Computed values

Within HSE06 hybrid DFT, NiPtSi (space group P4/nmm) is found to have a density of electronic states g(E) within roughly 0.4 eV on either side of the Fermi level of 0.089 states/eV per atom.
La₂Sr₃O₅Te (space group P4/mmm) was studied in r2SCAN meta-GGA, where its strong-absorption onset (α = 10 μm⁻¹) equals 3.792 eV, its reflectance at 589 nm equals 16.06 %, its 589 nm refractive index equals 2.338, its k (589 nm) equals 0.018, its 193 nm refractive index equals 1.859 and its k (193 nm) equals 1.344.
Zr3SSe5 (space group P3m1) was studied in DSH, where its theoretical lowest direct band-gap energy E_dir equals 1.874 eV.
Within PET-OMAD-S (machine-learned potential), YKS₂ (space group R-3m) ((11-20) in-plane biaxial strain of -1%) (remark: without LO-TO splitting) is found to have a highest optical phonon frequency at Γ of 270 cm⁻¹.
Within r2SCAN meta-GGA, AlCu₄Ti (space group Cmmm) is found to have a formation energy from the elements of -0.22 eV atom⁻¹.
Within HSE06 hybrid DFT, Sn₂InNi₃ (space group P6/mmm) is found to have a min. optical phonon freq. at Γ (imag. as negative) of 82.78 cm⁻¹.
Within rVV10, Pb3Sn3Se2Te4 (space group C2/m) (-1.5% biaxial strain in the (010) plane) (remark: doubtful: the gap is so narrow that the bands may be crossed or inverted) is found to have a theoretical lowest direct band-gap energy E_dir of 0.068 eV.
Within HSE06 hybrid DFT, SiO₂ (space group Ibam) is found to have a theoretical lowest direct band-gap energy E_dir of 7.704 eV. As measured, SiO2 (P42/mnm) has an optical gap of 8.75 eV (single crystal, 290 K, optical absorption threshold).
TiSiO₄ (space group Cmmm) was studied in rigid-ion Morse (force field), where its min. optical phonon freq. at Γ (imag. as negative) equals 38.71 cm⁻¹.
RuSnGe (space group F-43m) was studied in MS0, where its density of electronic states g(E) within roughly 0.2 eV on either side of the Fermi level equals 0.763 states/eV per atom and its average electron speed at the Fermi level equals 5.000 10⁵ m/s.
Al₃AsSb₂ (space group Imm2) (at p = 6 GPa) was studied in PBE0, where its theoretical lowest direct band-gap energy E_dir equals 2.308 eV.
Within MS1, ScAlO3 (space group R32) is found to have a V/N of 10.2 Å^3/atom. Experiment gives ScAlO3 (Pnma) a volume of 9.30 Å³/atom (293 K, diffraction).
Al₂Ga₃InSb₆ (space group Cm) was studied in HSE06 hybrid DFT, where its min. optical phonon freq. at Γ (imag. as negative) equals 38.39 cm⁻¹.
Within WC, Ti2CoPb (space group F-43m) is found to have a magnetic moment per atom of 0.73 μ_B/atom.
Within DFT (PBEsol), SrO₂ (space group C2/c) is found to have a lattice parameter a of 7.174 Å, a b lattice parameter of 3.824 Å, a unit cell dimension c of 7.366 Å, a theoretical density of 4.460 g/cc, a mean nearest-neighbor separation of 1.840 Å and a conventional unit-cell parameter β of 118.2 deg. When SrO2 (tetragonal, I4/mmm) is measured, the density is 4.78 g/cm³ (298 K).
Within r2SCAN meta-GGA, Ir₂SrGe₂ (space group Fmmm) is found to have a V/N of 19.0 Å^3/atom.
Within HSE06 hybrid DFT, Hf2CO (space group P4/mmm) is found to have a theoretical energy gap of 0.00 eV.
Within HSE06 hybrid DFT, TiHfC (space group Fmmm) is found to have a V/N of 13.1 Å^3/atom.
Within r2SCAN+D3(BJ), TeBr3 (space group Cm) (at 2 GPa) is found to have a min. optical phonon freq. at Γ (imag. as negative) of 40.24 cm⁻¹.
Within r2SCAN meta-GGA, KRbH₂Cl₄ (space group I422) is found to have a theoretical density of 2.231 g/cc, a mean nearest-neighbor separation of 2.001 Å, a lattice parameter a of 7.021 Å, a unit cell dimension c of 8.107 Å, an average nearest-neighbor distance around K (CN = 8) of 3.336 Å and an average nearest-neighbor distance around Rb (CN = 8) of 3.336 Å.
Within r2SCAN meta-GGA, Al₃In₂Sb₄As (space group R3m) is found to have a theoretical density of 4.777 g/cc, a mean nearest-neighbor separation of 2.652 Å, a lattice parameter a of 4.413 Å, a unit cell dimension c of 53.96 Å and a mean distance between the antimony site and the 4 closest atoms of 2.720 Å.
BiRhLaO₆ (space group P312) was studied in optB88-vdW, where its density of electronic states g(E) within roughly 0.2 eV on either side of the Fermi level equals 0.531 states/eV per atom, its DOS spin polarization near E_F equals -56.36 % and its max. atomic spin moment m_s equals 0.540 μ_B.
Within DFT (PBEsol), FeMoV₂ (space group Fm-3m) (in the unit cell of V₂CrFe) is found to have a min. optical phonon freq. at Γ (imag. as negative) of 273.8 cm⁻¹.
Within DFT (PBEsol), CuY₂LaO₆ (space group Pm) (remark: doubtful) is found to have a direction-averaged optical dielectric constant of 6.112 and a directionally averaged long-wavelength refractive index of 2.472.